{"compound": "Pt3SSe5", "space_group": "P3m1", "system": "+2% biaxial strain in the (0001) plane", "method": "PBE+D3(BJ)", "out-of-plane strain ε⊥ for the (0001) orientation [%]": -2.700}
{"compound": "spinel CdGa2O4", "method": "PBEsol", "formation energy per atom [eV/atom]": -1.74, "measured": "formation enthalpy = -1355 kJ/mol (298 K)"}
{"compound": "gamma-Si3N4", "space_group": "Fd-3m", "system": "-0.8% biaxial strain in the (001) plane", "method": "PBEsol", "volume [A^3/atom]": 8.2, "measured": "unstrained Si3N4 (P63/m): volume = 10.42 Å³/atom (diffraction)"}
{"compound": "Sn4SiSe10", "space_group": "P-3m1", "method": "optB88-vdW", "C33 [GPa]": 28.27, "C44 [GPa]": 9.41, "νH": 0.265}
{"compound": "PbSn2C3", "space_group": "P3m1", "method": "PET-OMat-S (machine-learned potential)", "C44 [GPa]": 65.33, "νH": 0.210, "longitudinal wave velocity of the polycrystalline aggregate [km s⁻¹]": 5.185, "isotropic aggregate VS [km s⁻¹]": 3.140, "ΘD (elastic) [K]": 399.9}
{"compound": "cubic perovskite SrTiO3", "system": "at 3 GPa", "method": "PBEsol", "volume [A^3/atom]": 11.6, "measured": "SrTiO3 (Pm-3m) at ambient pressure: volume = 11.91 Å³/atom (diffraction)"}
{"compound": "TaMoSeTe3", "system": "nanosheet", "method": "MS2", "calculated band gap [eV]": 0.00}
{"compound": "BiInSe3", "system": "nanosheet, +0.8% biaxial strain in its plane", "method": "HSE06@PBE", "remark": "doubtful", "electron affinity [eV]": 4.93}
{"compound": "CuCNS", "space_group": "P63mc", "method": "PBEsol", "lowest Γ-point phonon frequency excluding acoustic modes (imaginary reported as negative) [1/cm]": 17.70}
{"compound": "BaNiSTe", "space_group": "Pmm2", "method": "PBE", "density of states N(E) averaged over approximately EF ± 0.2 eV [states/eV per atom]": 0.586}
{"compound": "1T-HfS2", "space_group": "P-3m1", "system": "-2% uniaxial strain along [1-100]", "method": "HSE06@PBE", "calculated Eg^dir [eV]": 2.740}
{"compound": "Na3AgO", "space_group": "Pm-3m", "method": "r2SCAN", "average electron effective mass [m₀]": 0.22}
{"compound": "Ga2AlP3", "space_group": "P3m1", "method": "PBE", "average electron effective mass [m₀]": 0.40}
{"compound": "Mo2Ti3N5", "space_group": "I4/mmm", "method": "PBEsol", "volume [A^3/atom]": 9.5}
{"compound": "rhombohedral KNbO3", "space_group": "R3m", "system": "+1% uniaxial strain along [11-20]", "method": "HSE06@PBE", "calculated Eg^dir [eV]": 5.036}
{"compound": "tetragonal SiS2", "method": "PET-OMat-S+D3(BJ) (machine-learned potential)", "volume [A^3/atom]": 21.3, "measured": "volume = 21.34 Å³/atom (diffraction)"}